Calculated properties

DFT (PBEsol) gives ordered Cd$_{0.4}$Zn$_{0.6}$Se (R3m, no. 160) a theoretical widest gap near the Fermi level of 0.682 eV and a theoretical gap between filled and empty levels of 0.682 eV.

optB88-vdW gives In substituting for Zn in CaZnHf2N4 (Cmcm) (1 in 4) a theoretical widest gap near the Fermi level of 0.762 eV and a theoretical gap between filled and empty levels of 0.000 eV.

AM05 predicts that Lu replacing Ca in cubic CaSiO$_{3}$ perovskite (1 out of 8) has a theoretical widest gap near the Fermi level of 3.885 eV and a theoretical gap between filled and empty levels of 0.000 eV.

DFT (r2SCAN) gives Cu replacing Hg in ZnHgMgTe$_{3}$ (Cm, no. 8) (1 out of 6) a theoretical widest gap near the Fermi level of 1.230 eV and a theoretical gap between filled and empty levels of 0.000 eV.

HSE12 gives Pb replacing Cu in Cu$_{2}$AgPS$_{4}$ (Pmn2$_{1}$, no. 31) (1 out of 8) (remark: doubtful) a theoretical widest gap near the Fermi level of 1.102 eV.

rev-vdW-DF2 gives KTeOF$_{3}$ (P2$_{1}$, no. 4) a theoretical widest gap near the Fermi level of 4.340 eV and a theoretical gap between filled and empty levels of 4.340 eV.

HSEsol predicts that Ga replacing Sn in SnMgP$_{2}$O$_{8}$ (C2/m, no. 12) (1 out of 4) has a theoretical widest gap near the Fermi level of 4.580 eV, a theoretical gap between filled and empty levels of 0.000 eV, a net spin moment of the cell of 1 μB and a largest spin moment on one atom of 0.100 μB.

hybrid DFT (HSE06) gives Ga$_{5}$AlIn$_{2}$As$_{6}$Sb$_{2}$ (P3m1, no. 156) (middle pair) a theoretical widest gap near the Fermi level of 0.349 eV and a theoretical gap between filled and empty levels of 0.349 eV.

vdW-DF2 predicts that Ta substituting for Mn (site 1 of 2) in ZnMnSiO5 (P-1) (1 in 4) (remark: not the ground state) has a theoretical widest gap near the Fermi level of 0.969 eV and a theoretical gap between filled and empty levels of 0.000 eV.

HSE12 gives InKTe$_{2}$ (I4/mcm, no. 140) a theoretical widest gap near the Fermi level of 2.120 eV and a theoretical gap between filled and empty levels of 2.120 eV.

vdW-DF2 gives ZnLi$_{2}$GeS$_{4}$ (Pc, no. 7) a theoretical widest gap near the Fermi level of 2.786 eV and a theoretical gap between filled and empty levels of 2.786 eV. Experimentally, ZnLi2GeS4 (Pc) has a band gap of 3.49 eV (β, monoclinic).

hybrid DFT (HSE06) predicts that S replacing O in IrRb$_{2}$CsO$_{4}$ (I$\bar{4}$m2, no. 119) (1 out of 16) has a theoretical widest gap near the Fermi level of 1.605 eV, a theoretical gap between filled and empty levels of 1.605 eV, a net spin moment of the cell of 8 μB and a largest spin moment on one atom of 0.808 μB.

r2SCAN+D3(BJ) gives BiSb$_{5}$S$_{2}$Te$_{7}$ (P1, no. 1) a theoretical widest gap near the Fermi level of 0.523 eV and a theoretical gap between filled and empty levels of 0.523 eV.

DD-r2SCANH gives chalcopyrite MgGeP$_{2}$ a theoretical widest gap near the Fermi level of 2.287 eV and a theoretical gap between filled and empty levels of 2.287 eV. In the lab, MgGeP2 (sphalerite, F-43m) shows a band gap of 2.0 eV.

DD-r2SCANH predicts that Cd replacing P in wurtzite-derived Mg$_{2}$PN$_{3}$ (25% Cd doping) has a theoretical widest gap near the Fermi level of 2.454 eV, a net spin moment of the cell of 3 μB and a largest spin moment on one atom of 0.793 μB. In the lab, undoped Mg2PN3 (Cmc21) shows an optical gap of 5.0 eV (at an unstated temperature, by diffuse reflectance spectroscopy).

r2SCAN50 predicts that Ge replacing Bi in Bi$_{2}$Au$_{3}$Rb$_{2}$Fr (R$\bar{3}$m, no. 166) (1 out of 8) (remark: doubtful: the step to a band edge, which was taken from another method's bands, may not hold here) has a theoretical widest gap near the Fermi level of 2.361 eV and a theoretical gap between filled and empty levels of 2.361 eV.

HISS predicts that AlIn$_{3}$P$_{3}$Sb (Pm, no. 6) has a theoretical widest gap near the Fermi level of 0.836 eV and a theoretical gap between filled and empty levels of 0.836 eV.

HSE06+D3(BJ) gives Cl replacing O (2-fold site) in ZnP$_{2}$O$_{4}$H$_{4}$ (Pmma, no. 51) (1 out of 16) a theoretical widest gap near the Fermi level of 2.988 eV, a theoretical gap between filled and empty levels of 1.847 eV, a net spin moment of the cell of 1 μB and a largest spin moment on one atom of 0.128 μB.

hybrid DFT (HSE06) gives Sc replacing W in WBa$_{2}$O$_{5}$ (Pnma, no. 62) (1 out of 4) a theoretical widest gap near the Fermi level of 1.677 eV, a theoretical gap between filled and empty levels of 1.422 eV, a net spin moment of the cell of 3 μB and a largest spin moment on one atom of 0.955 μB. As measured, undoped WBa2O5 (Pnma) has a band gap of 3.9 eV (powder, UV-vis diffuse reflectance).

TPSS gives Nb replacing In in CuAu-type InCuS$_{2}$ (1 out of 8) a theoretical widest gap near the Fermi level of 0.401 eV and a theoretical gap between filled and empty levels of 0.184 eV. As measured, undoped InCuS2 (tetragonal, I-42d) has a band gap of 1.5 eV (direct).

DFT (PBEsol) gives Ti substituting for Ge in α-cristobalite GeO2 (P41212) (1 in 8) a theoretical widest gap near the Fermi level of 3.658 eV and a theoretical gap between filled and empty levels of 3.658 eV. Experiment gives undoped GeO2 (rutile, P42/mnm) a band gap of 4.68 eV (10 K, optical absorption).

r2SCAN+D4 gives Cd replacing In (site 1 of 2) in ordered In$_{0.5}$Ga$_{0.5}$N (Cc, no. 9) (1 out of 12) (remark: doubtful: the moment doesn't fit the electron count, so bands are partly filled on this k-mesh) a theoretical widest gap near the Fermi level of 0.769 eV and a theoretical gap between filled and empty levels of 0.000 eV. In the lab, In0.5Ga0.5N (alloy, wurtzite, P63mc) shows a band gap of 1.75 eV (film, 295 K, optical absorption).

hybrid DFT (HSE06) predicts that As substituting for O (4-fold site) in Sr2SnO4 (Cmce) (1 in 16) (remark: doubtful: a hybrid seldom loses a moment, so this one has probably kept a false state from its start) has a theoretical widest gap near the Fermi level of 1.676 eV, a theoretical gap between filled and empty levels of 0.000 eV, a net spin moment of the cell of 0.000 μB and a largest spin moment on one atom of 0.000 μB. Experiment gives undoped Sr2SnO4 (Cmce) an optical gap of 4.6 eV (roughly, at an unstated temperature, by optical absorption).

r2SCAN+rVV10 gives As replacing Ti in 1T-TiS$_{2}$ (1 out of 9) a theoretical widest gap near the Fermi level of 0.401 eV and a theoretical gap between filled and empty levels of 0.000 eV. In experiments on undoped TiS2 (CdI2 type, P-3m1), the band gap is 0.3 eV (single crystal).